{"compound": "C14 HoMg2", "method": "r²SCAN", "bulk modulus [GPa]": 46}
{"compound": "Ni5Zn3GaAs", "space_group": "Amm2", "system": "spin polarization neglected", "method": "r²SCAN+rVV10", "theoretical band gap [eV]": 0.00}
{"compound": "AcP", "space_group": "P63/mmc", "method": "HSE", "energy of formation [eV/atom]": -1.49}
{"compound": "BaCeTiN3", "space_group": "P2_1/c", "method": "r²SCANh", "theoretical least direct gap [eV]": 1.42, "theoretical band gap with spin-orbit coupling [eV]": 1.32, "density [g/cm³]": 5.84, "energy above competing phases [meV/atom]": -25}
{"compound": "NdZrSb", "space_group": "I4/mmm", "method": "r²SCAN", "remark": "4f moments left out", "largest atomic moment [μB]": 0.14, "magnetisation [T]": 0.06, "size of the spin polarisation at Fermi level [%]": 22, "lead of parallel spins over the best other order [meV per magnetic atom]": 12}
{"compound": "La4CuAu2As8", "space_group": "C2", "method": "r²SCAN", "bulk modulus [GPa]": 69}
{"compound": "Rh7In3Sn6", "space_group": "P-31m", "method": "r²SCAN", "volume [Å³/atom]": 18.4}
{"compound": "Mg9Ir2Te59O130", "space_group": "P1", "method": "r²SCAN", "volume [Å³/atom]": 14.3}
{"compound": "tavorite-type Fe(SO4)F", "space_group": "C2/c", "method": "HSE", "energy of formation [eV/atom]": -1.74}
{"compound": "Na2Mo2O7", "space_group": "C2/m", "expt.": "Na2Mo2O7 (Cmce): formation enthalpy -2245.1 kJ/mol (298 K)", "method": "r²SCAN", "energy of formation [eV/atom]": -2.18}
{"compound": "NaAgBeSiS4", "space_group": "C222_1", "system": "P atom occupying a S lattice site (P(S))", "method": "the study of a defect (r²SCAN, against HSE06's band edges)", "defect's formation energy in mid-gap, under the growth that favours it [eV]": 1.40}
{"compound": "B2SO6", "space_group": "P2_1/c", "method": "r²SCAN+rVV10", "volume [Å³/atom]": 11.6}
{"compound": "Sn3O2F2", "space_group": "Pbcn", "method": "r²SCAN+rVV10", "net moment [μB/atom]": 0.00}
{"compound": "CuV2O6", "space_group": "P-1", "expt.": "ordered moment 0.7 μB (triclinic, for Cu, 0 K, powder neutron diffraction with NMR extrapolation)", "method": "r²SCAN+U", "remark": "the magnetic order is undecided", "largest atomic moment [μB]": 0.71, "magnetisation [T]": 0.11, "lead of parallel spins over the best other order [meV per magnetic atom]": 0.0}
{"compound": "YMgSi2Te6", "space_group": "R3", "method": "r²SCAN+rVV10", "density [g/cm³]": 5.02, "cohesive energy [eV/atom]": 3.70, "states at Fermi level [per eV per atom]": 0.86}
{"compound": "ZnGaGeN3", "space_group": "Cc", "expt.": "ZnGaGeN3 (alloy, P63mc): band gap 3.03 eV (diffuse reflectance)", "method": "HSE", "theoretical band gap [eV]": 3.22}